Computed values

* Na2MgC2O6 in R-3, Si substituting for C, 1 in 8: HSE06 computed largest energy gap near the Fermi level 6.422 eV, computed HOMO-LUMO energy gap ΔE$_{HL}$ 6.422 eV
* In$_{4}$Al$_{3}$Sb$_{7}$ in #8: M05 computed largest energy gap near the Fermi level 1.816 eV, computed HOMO-LUMO energy gap ΔE$_{HL}$ 1.816 eV
* Cs$_{4}$HClBr$_{2}$ in #10, S$_{Cl}$ defect, 1 in 4: r2SCAN+D4 computed largest energy gap near the Fermi level 3.615 eV, computed HOMO-LUMO energy gap ΔE$_{HL}$ 0.034 eV
* Rb$_{2}$LaNb$_{2}$O$_{7}$Cl in #123, N$_{O}$ defect (6-fold site), 14.3% N: r2SCAN-L computed largest energy gap near the Fermi level 0.304 eV
* CuBC$_{4}$N$_{4}$ in #215: DD-RSH-CAM computed largest energy gap near the Fermi level 7.297 eV, computed HOMO-LUMO energy gap ΔE$_{HL}$ 7.297 eV
* MgZrTiO$_{5}$ in #36: DD-RSH-CAM computed largest energy gap near the Fermi level 6.817 eV, computed HOMO-LUMO energy gap ΔE$_{HL}$ 6.817 eV
* HfSnS$_{2}$Se$_{2}$ in #164: r2SCAN+rVV10 computed largest energy gap near the Fermi level 0.483 eV, computed HOMO-LUMO energy gap ΔE$_{HL}$ 0.483 eV
* Ba2V3O9 in P21, P substituting for V (site 1 of 3), 1 in 6: r2SCAN0 (remark: doubtful) computed largest energy gap near the Fermi level 4.159 eV
* thortveitite-type Y$_{2}$Si$_{2}$O$_{7}$, Ge$_{O}$ defect (site 1 of 3), 1 in 21: HSE06 computed largest energy gap near the Fermi level 3.176 eV, computed HOMO-LUMO energy gap ΔE$_{HL}$ 2.214 eV
* In$_{2}$Si$_{2}$O$_{7}$ in #227, W$_{In}$ defect, 1 in 8: HSE06 (remark: doubtful: the moment doesn't fit the electron count, so bands are partly filled on this k-mesh) computed largest energy gap near the Fermi level 1.966 eV, computed HOMO-LUMO energy gap ΔE$_{HL}$ 0.000 eV, cell spin magnetic moment 1.25 Bohr magnetons, largest local magnetic moment (spin contribution) 0.738 Bohr magnetons
* MgZnGa$_{4}$O$_{8}$ in #160: r2SCAN+D4 computed largest energy gap near the Fermi level 2.891 eV, computed HOMO-LUMO energy gap ΔE$_{HL}$ 2.891 eV [measured: Zn0.5Mg0.5Ga2O4 (alloy, spinel, Fd-3m): optical gap = 4.75 eV (single crystal, 298 K, direct, from α² extrapolation, optical absorption)]
* ordered ZnSe$_{0.25}$Te$_{0.75}$ in #25, neutral V$_{Te}$ defect (site 2 of 2), 32-atom cell: DD-RSH-CAM computed largest energy gap near the Fermi level 2.370 eV, computed HOMO-LUMO energy gap ΔE$_{HL}$ 2.370 eV
* Cd$_{5}$ZnS$_{5}$Te in #8, As$_{S}$ defect (site 3 of 5), 1 in 15: HSE06 computed largest energy gap near the Fermi level 1.250 eV, computed HOMO-LUMO energy gap ΔE$_{HL}$ 0.000 eV
* Rb$_{2}$NiCl$_{5}$ in #107, Br$_{Cl}$ defect (site 2 of 2), 1 in 20: HSE06 computed largest energy gap near the Fermi level 1.664 eV, computed HOMO-LUMO energy gap ΔE$_{HL}$ 1.664 eV, cell spin magnetic moment 4 Bohr magnetons, largest local magnetic moment (spin contribution) 1.029 Bohr magnetons
* MgNb$_{2}$S$_{4}$ in #58: HSE06 computed largest energy gap near the Fermi level 0.929 eV, computed HOMO-LUMO energy gap ΔE$_{HL}$ 0.929 eV
* monoclinic Ga$_{2}$S$_{3}$, Na$_{Ga}$ defect (site 1 of 2), 4.17% Na: N12 computed largest energy gap near the Fermi level 1.276 eV, computed HOMO-LUMO energy gap ΔE$_{HL}$ 1.276 eV [measured: undoped Ga2S3 (Cc): band gap = 3.2 eV]
* K2Li2RhO4 in C2/m, Na substituting for Li, 25% Na: PBE0 (remark: doubtful) computed largest energy gap near the Fermi level 2.435 eV
* ordered Hf$_{0.5}$Ti$_{0.5}$O$_{2}$ in #30: HSE06 computed largest energy gap near the Fermi level 4.888 eV, computed HOMO-LUMO energy gap ΔE$_{HL}$ 4.888 eV [measured: Hf0.5Ti0.5O2 (orthorhombic, Pbcn): optical gap = 3.42 eV (film, as deposited, indirect allowed transition, XPS Hf:Ti 0.48:0.52, optical absorption)]
* ScAgP$_{2}$O$_{7}$ in #5: DD-PBE0 computed largest energy gap near the Fermi level 6.346 eV, computed HOMO-LUMO energy gap ΔE$_{HL}$ 6.346 eV
* ScAgTe2 in R3m, neutral Ag-on-Te antisite (4-fold site), 28-atom cell: HSE06 computed largest energy gap near the Fermi level 1.272 eV, computed HOMO-LUMO energy gap ΔE$_{HL}$ 0.000 eV
* ScAg$_{5}$O$_{9}$ in #1, close pair: BEEF-vdW computed largest energy gap near the Fermi level 0.545 eV, computed HOMO-LUMO energy gap ΔE$_{HL}$ 0.545 eV
* Pb$_{2}$HfTiO$_{6}$ in #2: CAM-B3LYP computed largest energy gap near the Fermi level 7.080 eV, computed HOMO-LUMO energy gap ΔE$_{HL}$ 7.080 eV
* Al$_{7}$P$_{4}$As$_{3}$ in #1: revM06 computed largest energy gap near the Fermi level 3.485 eV, computed HOMO-LUMO energy gap ΔE$_{HL}$ 3.485 eV
* AgC2N3 in Pnma, Se substituting for C (site 2 of 2), 1 in 16: HSE06 (remark: doubtful) computed largest energy gap near the Fermi level 2.163 eV
* WSe2, sheet: HSEsol computed largest energy gap near the Fermi level 1.978 eV, computed HOMO-LUMO energy gap ΔE$_{HL}$ 1.978 eV
* SnSSe in #24: HSE06 computed largest energy gap near the Fermi level 2.660 eV, computed HOMO-LUMO energy gap ΔE$_{HL}$ 2.660 eV [measured: SnSSe (alloy, P-3m1): band gap = 1.59 eV (nanostructure, diffuse reflectance)]
* monoclinic Y$_{2}$O$_{3}$ in #12, Sc$_{Y}$ defect (site 1 of 3), 1 in 18: HSE06 computed largest energy gap near the Fermi level 5.625 eV, computed HOMO-LUMO energy gap ΔE$_{HL}$ 5.625 eV [measured: undoped Y2O3 (cubic, Ia-3): band gap = 5.6 eV]
* K3GeSe3 in C2/m, Pb substituting for Ge, 1 in 4: r2SCAN+rVV10 computed largest energy gap near the Fermi level 1.497 eV, computed HOMO-LUMO energy gap ΔE$_{HL}$ 1.497 eV
* orthorhombic SiS$_{2}$ in #72: rVV10 computed largest energy gap near the Fermi level 2.445 eV, computed HOMO-LUMO energy gap ΔE$_{HL}$ 2.445 eV
* YTaO4 in Pmn21: HSE06 computed largest energy gap near the Fermi level 4.854 eV, computed HOMO-LUMO energy gap ΔE$_{HL}$ 4.854 eV [measured: YTaO4 (phase not stated): optical gap = 5.0 eV (luminescence excitation spectrum)]
* ordered Ga$_{0.125}$Al$_{0.875}$P in #111, neutral V$_{P}$ defect (next to 3 Al and 1 Ga), 64-atom cell: r²SCAN computed largest energy gap near the Fermi level 1.233 eV, computed HOMO-LUMO energy gap ΔE$_{HL}$ 0.422 eV
* HfSn$_{2}$Se$_{6}$ in #164, neutral V$_{Se}$ defect (site 3 of 3), 36-atom cell: HSE06+D3(BJ) computed largest energy gap near the Fermi level 0.709 eV, computed HOMO-LUMO energy gap ΔE$_{HL}$ 0.709 eV